First-principles data

| Formula | Symmetry | Case | experimental value | Functional | Remark | Result |
|---|---|---|---|---|---|---|
| intermetallic LaY2In | #123 | - | - | PBEsol | - | softest optical mode frequency at q = 0 (negative if unstable) 76.63 1/cm |
| Mg2Cd5Te7 (magnesium cadmium telluride) | #44 | - | - | PBEsol | doubtful | mean electronic dielectric constant ε_∞ 7.688; zero-frequency electronic refractive index (directional average) 2.773 |
| AgRh2Si (silver rhodium silicide) | #123 | - | - | rSCAN | - | theoretical energy band gap 0.00 eV |
| TiTa2Cr | P4/mmm | - | - | HSE06 | - | softest optical mode frequency at q = 0 (negative if unstable) 72.41 1/cm |
| intermetallic Ba3SrMg4 | #229 | - | - | PET-OMAD-S (machine-learned potential) | - | bulk modulus B 17 GPa |
| MgAl2B2O7 | #155 | - | - | PBEsol | - | elastic constant C33 205.7 GPa; elastic constant C44 15.69 GPa; Poisson's ratio (Voigt–Reuss–Hill average) 0.339 |
| RbNaAuSb | Ama2 | - | - | PBEsol | - | atomic volume 31.4 Å³/atom |
| VWN2 (vanadium tungsten nitride) | #25 | - | - | HSE06 | - | theoretical energy band gap 0.00 eV |
| InGaAlBSb4 | #16 | - | - | WC | - | theoretical energy band gap 0.00 eV |
| intermetallic Sc3Ti3In2 | #38 | - | - | HSE06 | doubtful | heat of formation -0.29 eV per atom |
| intermetallic SrMg2Lu | #123 | - | - | WC+SOC | doubtful | mean Fermi velocity ⟨v_F⟩ 2.762 10⁵ m/s |
| intermetallic Ru2PtCuAl4 | #21 | - | - | r2SCAN+SOC | - | average DOS within approximately ±0.2 eV of the Fermi level 0.553 states/eV per atom |
| VWCN | Pm | - | - | r²SCAN | - | average DOS within approximately ±0.2 eV of the Fermi level 0.108 states/eV per atom |
| Li2AlIrO4 (lithium aluminum iridium oxide) | #10 | (100)-plane biaxial strain: -1% | - | r²SCAN | - | lattice parameter a 5.035 Å; lattice parameter b 2.903 Å; c-axis length 5.114 Å; mass density 7.007 g/cm³; mean NN distance 1.981 Å; shortest center-to-vertex distance in the O coordination polyhedron 1.880 Å |
| HfMoSn | I4/mmm | - | - | r²SCAN | without LO-TO splitting | highest-frequency Γ mode without LO–TO splitting 235 1/cm |
| MgZnO2 (magnesium zinc oxide) | #26 | - | MgZnO2 (alloy, P63mc): band gap 4.5 eV (film) | HSE06 | - | theoretical energy band gap 3.82 eV |